sodium thallium cerium bromide (NaTl2CeBr6) [P21/c] was studied in r²SCAN+U, where its average Bader volume per Na atom equals 9.8 Å³, its average Bader volume per Tl atom equals 33.2 Å³, its average Bader volume per Ce atom equals 20.9 Å³ and its average Bader volume per Br atom equals 41.5 Å³. Within r²SCAN+U, AgCu3Co4O12 [Im-3] is found to have a small-sphere absorption in water over the 400–700 nm range of 11 μm²/μm³ and a small-sphere absorption in water over the 700–1350 nm range of 4.1 μm²/μm³. Within r²SCAN+rVV10, C6H7Br4NTi [P21/c] is found to have a calculated smallest valence-to-conduction band separation at the same k-point of 2.38 eV. low-temperature clinopyroxene LiCrSi2O6 was studied in r²SCAN+U, where its maximum sphere-projected spin moment equals 2.39 μB and its ΔE (lowest non-altermagnetic order minus lowest altermagnetic order) equals -0.8 meV per magnetic atom. In experiments on LiCrSi2O6 (P21/c), the ordered moment is 2.06 μB (monoclinic pyroxene, low-temperature, powder, for Cr, neutron diffraction). AcRhPN [P4/nmm] was studied in r²SCAN, where its formation energy equals -1.30 eV/atom. Within r²SCAN, the 155Gd Mössbauer spectrum of NaGdO2 [I41/amd] is found to have an isomer shift δ at the Gd site referred to a source embedded in SmPd3 of 0.48 mm/s, a quadrupole coupling eQV_zz at the Gd site of -2.16 mm/s, an EFG V_zz (Gd) of -4.91 ×10²¹ V/m² and an electric field gradient asymmetry η at the gadolinium nucleus of 0.00. Within r²SCAN+rVV10, Y8Sb3AsTe4 [R-3m] is found to have a small-sphere absorption in water over the 400–700 nm range of 11 μm²/μm³ and a small-sphere absorption in water over the 700–1350 nm range of 17 μm²/μm³. La4Au3O4Cl [Amm2] was studied in r²SCAN, where its O 2p orbital occupancy per atom equals 4.7, its oxygen 2p band centre (filled states only, valence band top at zero) equals -3.12 eV, its Cl 3p orbital occupancy per atom equals 5.5 and its chlorine 3p band centre (filled states only, valence band top at zero) equals -3.64 eV. Within r²SCAN, M-type HoTaO4 is found to have a B/G of 2.14, a P-wave velocity V_P of 5.44 km/s, a shear wave velocity of 2.92 km/s, a mean sound velocity v_m of 3.26 km/s, a T_D of 423 K and a κ_L,min of 1.2 W/(m K). ZrMn2CP [Cmcm] was studied in r²SCAN, where its modulus of the manganese nuclear quadrupole coupling e²Qq/h equals 32.0 MHz, its highest Mn NQR frequency equals 9.47 MHz, its EFG V_zz (C) equals -2.06 ×10²¹ V/m², its electric field gradient asymmetry η at the carbon nucleus equals 0.12, its EFG V_zz (P) equals 3.15 ×10²¹ V/m² and its electric field gradient asymmetry η at the phosphorus nucleus equals 0.21. Within HSE06, K2HoBiS4 [P2/m] (remark: 4f levels left out) is found to have a calculated smallest valence-to-conduction band separation at the same k-point of 3.00 eV. Within r²SCAN, intermetallic Cu5AuZn4 [P4/mmm] is found to have a formation energy of -0.10 eV/atom.